DFT results

| Formula | Space group | Functional | Volume per atom [Å³/atom] | experiment |
|---|---|---|---|---|
| Ge1 O2 | I4/m, no. 87 | DFT-r2SCAN | 11.4 | Ge1 O2 (P42/mnm): volume 9.26 Å³/atom (diffraction) |
| Au1 Mg1 Sn2 | Cmcm, no. 63 | PET-OMat-S (machine-learned potential) | 24.0 | - |